When ilmenite-type zinc metagermanate (R3̄, no. 148) is calculated with PET-OMat-S (machine-learned potential), the c44 is 21.68 GPa.
We ran PET-OMat-S+D3(BJ) (machine-learned potential) on Sn₂RbCsI₆ (P4/mmm, no. 123) and found that its c44 is 3.66 GPa.
When Au₂Th (P6/mmm, no. 191) (at 3 GPa) is calculated with MACE-MPA-0 (machine-learned potential), the c44 is 27.57 GPa, the Poisson's ratio νH in the Hill approximation is 0.383, the longitudinal sound velocity vl (polycrystalline) is 3.488 km s⁻¹, the S-wave velocity of the polycrystalline material is 1.520 km s⁻¹ and the θD^el is 181.3 K.
When AgMgP (P6̄2m, no. 189) is calculated with PBE, the c44 is 11.78 GPa.
We ran PBE on Pd (palladium) and found that its c44 is 63.61 GPa, its Poisson's ratio νH in the Hill approximation is 0.383, its longitudinal sound velocity vl (polycrystalline) is 4.441 km s⁻¹, its S-wave velocity of the polycrystalline material is 1.932 km s⁻¹ and its θD^el is 261.7 K. Experiment gives Pd (Fm-3m) a C44 of 71.7 GPa (single crystal), a Poisson's ratio of 0.39 (polycrystal, 295 K), a longitudinal speed of sound of 4540 m/s, or 4.54 km/s (fcc, 293 K), a transverse speed of sound of 1932 m/s (polycrystal, 293 K) and a Debye temperature of 267 K.
When Ga₂InAs₃ (P3m1, no. 156) is calculated with GFN1-xTB (tight binding), the c44 is 20.10 GPa, the Poisson's ratio νH in the Hill approximation is 0.325, the empirically predicted hardness HV is 3.540 GPa, the longitudinal sound velocity vl (polycrystalline) is 4.093 km s⁻¹, the S-wave velocity of the polycrystalline material is 2.084 km s⁻¹ and the θD^el is 239.2 K.
When Al₁₀FeTa (P312, no. 149) is calculated with PET-OMat-S (machine-learned potential), the c44 is 74.97 GPa.
We ran PBE on W (tungsten) and found that its c44 is 145.2 GPa, its Poisson's ratio νH in the Hill approximation is 0.288, its longitudinal sound velocity vl (polycrystalline) is 5.161 km s⁻¹, its S-wave velocity of the polycrystalline material is 2.814 km s⁻¹ and its θD^el is 369.9 K. Experiment gives it a C44 of 160.72 GPa (bcc, single crystal, 300 K), a Poisson's ratio of 0.28 (polycrystal, 295 K), a longitudinal speed of sound of 5220 m/s, or 5.22 km/s (298 K, annealed), a transverse speed of sound of 2.884 km/s (300 K, isotropic average from single-crystal elastic constants) and a Debye temperature of 400 K (bcc).